Within r2SCAN+rVV10, cinnabar (HgS) in P3221 is found to have an elastic constant C44 of 19.01 GPa and a ν (Hill average) of 0.259. Experiment gives it a C44 of 21.4 GPa (cinnabar, single crystal).

ZrW₂Mo in P2/m (strained +3% in shear between [001] and [010]) was studied in DFT-PBE, where its N(E) within ~0.2 eV of EF equals 0.794 states/eV per atom, its mean Fermi speed equals 4.874 10⁵ m/s, its strain energy per atom equals 3.719 meV atom⁻¹ and its shear stress equals 2.289 GPa.

Within DFT-PBEsol, HfNb₃N₄ in C2/c is found to have a N(E) within ~0.4 eV of EF of 0.307 states/eV per atom.

Within DFT-PBEsol, FeCu in I4₁/amd is found to have a N(E) within ~0.2 eV of EF of 0.893 states/eV per atom, a mean Fermi speed of 3.091 10⁵ m/s, a spin polarization near the Fermi level of -55.88 % and a largest on-site spin moment of 2.448 μ_B. In experiments on Fe0.5Cu0.5 (alloy, Fm-3m), the ordered moment is 2.35 μB (for Fe, low-temperature saturation magnetization).

Within DFT-PBE, Mn₄CoPtNi₂ in P4mm is found to have a ΔHf of -0.11 eV atom⁻¹.

NaSbSe₂ in R3̄m was studied in SevenNet-0 (machine-learned potential), where its modulus of rigidity (Hill average) equals 16.90 GPa, its Hill-averaged Young's modulus equals 44.06 GPa, its elastic constant C11 equals 65.59 GPa, its elastic constant C12 equals 27.11 GPa, its elastic constant C13 equals 25.31 GPa and its elastic constant C33 equals 51.91 GPa.

tetragonal silicon(IV) sulfide in I4̄2d was studied in DFT (LDA), where its lowest ω_opt(Γ) (< 0 if imaginary) equals 119.4 1/cm.

BeGa2O4 in P21/m (+2.4% biaxial strain in the (001) plane) was studied in WC, where its theoretical Eg (direct) equals 2.553 eV.